MoGe2 (molybdenum digermanide) (No. 62) by DFT (r2SCAN) => volume 16 Å³ per atom [experimental value: volume = 15.65 Å³/atom (diffraction)]